First-principles data

Q: What does r2SCAN give for TiWC2 (space group I41/amd)?
A: The average volume per atom is 10 Å^3/atom.

Task: estimate the r2SCAN+rVV10 result for LiZn2AlS4 (space group Pc, no. 7).
Answer: E_f -1.2 eV per atom

Q: What does r2SCAN give for Ni3Rh2Pt4Ag2 (space group R-3m)?
A: The volumetric mass density is 14.57 g/cc, the E_compound − E_competing phases is 50 meV atom⁻¹, the cohesive energy per atom is 4.88 eV per atom and the DOS at E_F is 0.79 per eV per atom.

Task: estimate the r2SCAN0 result for PoO2 (space group Fm-3m, no. 225).
Answer: average volume per atom 13 Å^3/atom
Measurements on PoO2 (Fm-3m) find a volume of 14.93 Å³/atom (diffraction).

Q: What does PBEsol give for the (110) surface of Ba2Cu2Ga (space group Immm)?
A: The specific surface energy is 0.5 J/m^2.

Task: estimate the r2SCAN+U result for CuV2O5 (space group P-1, no. 2).
Answer: total magnetic moment per atom 0.1 μB/atom

Q: What does r2SCAN+rVV10 give for CrGeO5 (space group Pc)?
A: The E_f is -1.7 eV per atom.

Task: estimate the r2SCAN+rVV10 result for the (130) surface of In5Te6 (space group C2/m).
Answer: specific surface energy 0.5 J/m^2

Task: estimate the r2SCAN result for HfNi6Pt4ZnAl8(1110) surface (space group I4/mmm, no. 139) (remark: on (1 1 10), C next to Hf, H to Pt).
Answer: r2SCAN energy of CH4 fragments coadsorbed on neighboring sites 0.02 eV

Q: What does r2SCAN give for Ti3Mo2Au3C4 (space group P63/mmc)?
A: The E_f is -0.5 eV per atom.

Task: estimate the r2SCAN result for AcGe3 (space group R-3m, no. 166).
Answer: E_f -0.4 eV per atom

Task: estimate the HSE06 result for inverse trirutile Cr2TeO6.
Answer: calculated VBM–CBM gap 3.6 eV

Q: What does r2SCAN+D4 give for Ta3Nb2O11F2 (space group Amm2, no. 38)?
A: The total magnetic moment per atom is 0.0 μB/atom.

Q: What does LDA give for Ca2Pd6Si (space group R-3m, no. 166)?
A: The K_0 is 138 GPa.

Task: estimate the r2SCAN+rVV10 result for In2Se2S (space group I41/amd).
Answer: G 15 GPa and Young's modulus E 42 GPa

Q: What does r2SCAN give for Fe2NiSi (space group F-43m, no. 216)?
A: The K_0 is 211 GPa.

Q: What does r2SCAN give for TiMoAl6 (space group Cmmm, no. 65)?
A: The G is 110 GPa and the Young's modulus E is 259 GPa.

Task: estimate the optB86b-vdW result for Ta3Au2 (space group I4/mmm, no. 139).
Answer: E_f -0.2 eV per atom

Q: What does r2SCAN+rVV10 give for AcBr3 (space group P6_3/m, no. 176)?
A: The K_0 is 30 GPa.

Q: What does r2SCANh give for Ag14AuIn7Ga6O28 (space group P-1, no. 2)?
A: The E_f is -1.2 eV per atom.

Q: What does r2SCAN give for full-Heusler Fe2VAl?
A: The volumetric mass density is 6.97 g/cc, the E_compound − E_competing phases is -47 meV atom⁻¹ and the cohesive energy per atom is 4.66 eV per atom.

Q: What does r2SCAN+rVV10 give for Ba5YO6 (space group C2/m, no. 12)?
A: The K_0 is 86 GPa.

Q: What does r2SCAN+rVV10 give for a neutral Te-site vacancy in Ba3Ge2Si2Te (space group I-42m, no. 121) (Te-rich)?
A: The energy of formation is 3.7 eV.

Task: estimate the r2SCAN result for a neutral O-site vacancy in geikielite (MgTiO3) (space group R-3, no. 148).
Answer: ΔM_tot per vacancy 0.00 μB

Q: What does r2SCAN+rVV10 give for Na2SeS4 (space group P2_1/c, no. 14)?
A: The G is 5 GPa and the Young's modulus E is 14 GPa.

Task: estimate the r2SCAN result for MgNb2CO2 (space group P-3m1).
Answer: volumetric mass density 6.47 g/cc, E_compound − E_competing phases 157 meV atom⁻¹, cohesive energy per atom 6.48 eV per atom and DOS at E_F 0.15 per eV per atom

Task: estimate the r2SCAN result for Ba4Ta2S9 (space group Imm2, no. 44).
Answer: volumetric mass density 4.70 g/cc and cohesive energy per atom 5.24 eV per atom

Task: estimate the r2SCAN result for ordered Ta0.5Nb0.5 (space group P4_2/mmc, no. 131).
Answer: G 50 GPa and Young's modulus E 137 GPa

Task: estimate the HSE06 result for Bi2Mo3O12 (space group P21/c).
Answer: calculated VBM–CBM gap 3.7 eV
In the lab, it shows a band gap of 2.88 eV.

Q: What does r2SCAN give for Ta4ReN3 (space group Amm2, no. 38)?
A: The average volume per atom is 12 Å^3/atom.

Task: estimate the r2SCAN result for Ca2TaSbO7 (space group Imma, no. 74).
Answer: G 98 GPa and Young's modulus E 242 GPa

Task: estimate the HSE06 result for Li2FeCrO4 (space group C2/m, no. 12).
Answer: calculated E_g (direct) 2.58 eV, volumetric mass density 4.35 g/cc and E_compound − E_competing phases 17 meV atom⁻¹